Simulation summary

When the WMo₂ (001) surface [#69] (6.7 Å film) is calculated with PBEsol, the electronic density of states near the Fermi level (within about 0.2 eV) is 0.939 states/eV per atom. When the (100) surface of Zr2N [P42/mnm] (13.4 Å film) is calculated with PBE, the electronic density of states near the Fermi level (within about 0.2 eV) is 0.796 states/eV per atom. We ran PBEsol on the FeB-type TiSi (010) surface [#62] (5.4 Å film) and found that its electronic density of states near the Fermi level (within about 0.2 eV) is 0.622 states/eV per atom. We ran r²SCAN on L10 NiFe [#123] and found that its electronic density of states near the Fermi level (within about 0.2 eV) is 0.601 states/eV per atom, its avg. Fermi velocity vF is 5.244 10⁵ m/s, its spin polarisation near the Fermi level is -55.00 % and its highest spin magnetic moment among all atomic sites is 2.948 Bohr magnetons. In the lab, NiFe (alloy, Fm-3m) shows an ordered moment of 2.6 μB (for Fe, neutron diffuse scattering). When the AuCuSn₂ (11-20) surface [#164] (4.2 Å film) is calculated with PBEsol+D3, the electronic density of states near the Fermi level (within about 0.2 eV) is 0.467 states/eV per atom. We ran PBE on a two-dimensional (2D) nanosheet of PtSTe [#156] (4 layers) and found that its electronic density of states near the Fermi level (within about 0.2 eV) is 0.271 states/eV per atom. When PdNb2S6 [C2/m] is calculated with LDA, the electronic density of states near the Fermi level (within about 0.2 eV) is 0.163 states/eV per atom. When the (100) surface of AuTlSe2 [I-4m2] (5.5 Å film) is calculated with PBEsol, the electronic density of states near the Fermi level (within about 0.2 eV) is 0.717 states/eV per atom. When RuNiAl4 [R-3m] is calculated with PBEsol, the electronic density of states near the Fermi level (within about 0.2 eV) is 0.545 states/eV per atom. When a (110) film of CoTi (about 8 Å thick) is calculated with revPBE, the electronic density of states near the Fermi level (within about 0.2 eV) is 0.855 states/eV per atom. We ran optB88-vdW on SrPd₂As₂ [#139] and found that its electronic density of states near the Fermi level (within about 0.2 eV) is 0.416 states/eV per atom. When the (11-20) surface of TaWN2 [P-6m2] (4.3 Å film) is calculated with PBEsol, the electronic density of states near the Fermi level (within about 0.2 eV) is 0.908 states/eV per atom.